DFT results

## LuCd₄O(BO₃)₃ [#8], structure from r2SCAN relaxation
r2SCANh results
computed energy band gap: 3.51 eV

## BiCuOSe [P4/nmm]
B3LYP results
a: 3.973 Å
c lattice constant: 9.286 Å
experimental value: a = 3.921, c = 8.913 Å (ZrCuSiAs-type tetragonal, powder, XRD refinement)

## Cs₂ZnGe₃S₈ [#14]
DFT-HSE06 results
remark: it relaxed far from the starting structure
E_form: -0.82 eV/atom

## α-GeSe [Pnma], on the r2SCAN+rVV10 structure
evGW0 results
computed E_g (direct): 1.57 eV
experimental value: smallest direct gap 1.21 eV (orthorhombic layered, 300 K, photoreflectance)

## iridium silicide (IrSi₃) [#186]
BEEF-vdW results
atomic volume: 15.9 Å^3/atom
experimental value: volume 13.57 Å³/atom (diffraction)

## CsCl-type TlCl
optB86b-vdW results
atomic volume: 27.7 Å^3/atom
experimental value: volume 29.68 Å³/atom (diffraction)

## hcp Zn [P63/mmc]
DFT-PBEsol results
aggregate shear modulus: 45.5 GPa
polycrystalline elastic modulus E: 116 GPa
isotropic transverse contraction ratio: 0.274
C11: 195 GPa
C12: 54.1 GPa
C13: 66.7 GPa
experimental value: shear modulus 38 GPa, Young's modulus 100 GPa (hcp), Poisson's ratio 0.25 (hcp), C11 165 GPa (hexagonal, single crystal, 298 K), C12 36.4 GPa (single crystal, 300 K), C13 53 GPa (single crystal, 300 K)

## Ba₄Ge₃S₉Cl₂ [#173]
BLYP results
E_form: -1.45 eV/atom

## Sc-Cu compound ScCu₂ [#139]
vdW-DF2 results
E_form: -0.34 eV/atom

## antifluorite Na₂Se [#225]
AM05 results
E_form: -1.02 eV/atom
experimental value: formation enthalpy -341.4 kJ/mol (298 K)

## B2 RhGa
SCAN results
atomic volume: 13.4 Å^3/atom
experimental value: volume 13.55 Å³/atom (diffraction)

## orthorhombic perovskite SmScO₃
DFT-PBE results
E_form: -3.49 eV/atom

## rock-salt UN
AM05 results
a: 4.796 Å
experimental value: a = 4.89 Å (rocksalt, 300 K)

## TiOCl [#59]
DFT-PBEsol results
a: 3.207 Å
lattice parameter b: 3.970 Å
c lattice constant: 7.982 Å
experimental value: a = 3.361, b = 3.786, c = 8.045 Å (diffraction, on the paper's own axes)

## gadolinium scandium oxide (GdScO₃) [#62]
HSE06+D3 results
computed energy band gap: 6.26 eV

## Cs₂In₂(Te₄O₁₀)(TeO₃)₂ [#2], structure from r2SCAN relaxation
G₀W₀@r2SCAN, plus r2SCAN's shift by spin-orbit coupling results
computed energy band gap: 5.22 eV

## SrHI₃O₉ [#14]
HSE06, corrected for spin-orbit coupling results
computed E_g (direct): 4.70 eV

## titanium germanide (Ti₅Ge₃) [#193], structure from r2SCAN relaxation
RPA results
cohesive energy per atom: 5.04 eV/atom

## C15 GdIr₂
DFT-PBE results
atomic volume: 18.4 Å^3/atom
experimental value: volume 17.93 Å³/atom (diffraction)

## 1T-TiSe₂
r2SCAN+D3 results
a: 3.536 Å
c lattice constant: 6.044 Å
experimental value: a = 3.54, c = 6.01 Å (1T)

## YNi₂B₂C [#139]
r2SCAN+rVV10 results
cohesive energy per atom: 6.32 eV/atom

## spinel LiTi2O4 [Fd-3m]
r2SCAN+rVV10 results
a: 8.365 Å
experimental value: a = 8.405 Å (spinel, 300 K)

## brunogeierite (Fe₂GeO₄)
MS2 results
total magnetic moment per atom: 0.00 μB/atom

## Sm₄GaSbS₉ [#41]
BLYP results
E_form: -1.58 eV/atom

## NaCrSi₂O₆ [#15]
PBE0 results
computed E_g (direct): 5.77 eV

## Ca2N [R-3m]
vdW-DF2 results
atomic volume: 24.4 Å^3/atom
experimental value: volume 24.02 Å³/atom (298 K, diffraction)

## Mn5Si3-type Y₅Si₃
DFT-PBE results
atomic volume: 24.7 Å^3/atom

## ZnB12O14(OH)10 [P21/c]
SCAN results
atomic volume: 8.8 Å^3/atom
experimental value: volume 8.94 Å³/atom (296 K, diffraction)

## KFeO2 [Pbca]
r2SCANh results
Fe spin moment: 3.66 Bohr magnetons
experimental value: ordered moment 3.91 μB (for Fe)

## Nowotny–Juza LiCdP
r2SCAN+D3 results
atomic volume: 18.4 Å^3/atom

## KSb [P21/c]
BEEF-vdW results
computed energy band gap: 0.68 eV
experimental value: band gap 0.9 eV

## paramelaconite (Cu₄O₃)
vdW-DF2 results
atomic volume: 13.3 Å^3/atom
experimental value: volume 12.09 Å³/atom (diffraction)